Calculated properties

According to r2SCAN+rVV10, BaAs2O6 [C2] has a heat of formation of -1.86 eV/atom.
At the r²SCAN level, VTiSi4 [F222, orthorhombic] shows a heat of formation of -0.48 eV/atom.
At the HSE level, Ga2MgSiAs4 [I-42m, tetragonal] shows a heat of formation of -0.41 eV/atom.
At the r²SCAN level, Tc3W [P63/mmc, hexagonal] shows a heat of formation of 0.14 eV/atom.
At the GGA-PBEsol level, Zr2YN3 [P-3m1, trigonal] shows a heat of formation of -1.90 eV/atom.
According to r2SCAN+rVV10, SnZn2S2Cl4 [P-4m2, tetragonal] has a heat of formation of -1.08 eV/atom.
According to HSE, Ga2InN3 [Cmc21, orthorhombic] has a heat of formation of -0.34 eV/atom.
According to r2SCANh, V2PbO6 [C2/m, monoclinic] has a heat of formation of -2.29 eV/atom. Measurements on V2PbO6 (Pnma) find a formation enthalpy of -1842 kJ/mol (room-temperature solution calorimetry).
At the r2SCANh level, TiZr3Ba4O12 [I4mm, tetragonal] shows a heat of formation of -3.56 eV/atom.
At the r²SCAN level, Te2SO7 [Pmn21, orthorhombic] shows a heat of formation of -1.21 eV/atom.
According to GGA-PBEsol, Ag3MgY4 [Im-3m, cubic] has a heat of formation of -0.26 eV/atom.
At the HSE level, kesterite ZnCu2SiS4 [I-4, tetragonal] shows a heat of formation of -0.70 eV/atom.
According to r²SCAN, CsK8Br [R-3m] has a heat of formation of -0.39 eV/atom.
At the r²SCAN level, Cs4Hg3Zn3Ge2Se12 [C2/c] shows a heat of formation of -0.80 eV/atom.
At the r2SCAN+U level, WNbO5 [P4/n, tetragonal] shows a heat of formation of -2.50 eV/atom.
According to r²SCAN, PbNiPrH2 [P63/mmc, hexagonal] has a heat of formation of -0.49 eV/atom.
At the GGA-PBEsol level, LiAl3 [R-3m] shows a heat of formation of -0.03 eV/atom.
According to r²SCAN, ordered Hf0.5Ti0.5O2 [P21/c, monoclinic] has a heat of formation of -3.53 eV/atom. When HfTiO4 (orthorhombic alpha-PbO2 type, disordered, Pbcn) is measured, the formation enthalpy is -2034 kJ/mol (powder, 298 K, oxide-melt solution calorimetry with tabulated oxide enthalpies).
According to GGA-PBEsol, Hf4CN3 [R-3m] has a heat of formation of -1.69 eV/atom.
At the DFT-LDA level, Pt2Te3 [P63/mmc, hexagonal] shows a heat of formation of -0.30 eV/atom.
According to r2SCAN+rVV10, BiYTe3 [R-3m, rhombohedral] has a heat of formation of -0.94 eV/atom.
At the r²SCAN level, Mo4In3Se8 [R-3m, rhombohedral] shows a heat of formation of -0.55 eV/atom.
According to r²SCAN, Nb2Hf5N7 [P-1, triclinic] has a heat of formation of -1.70 eV/atom.
At the GGA-PBEsol level, RuFe4Si5 [R-3m, rhombohedral] shows a heat of formation of -0.61 eV/atom.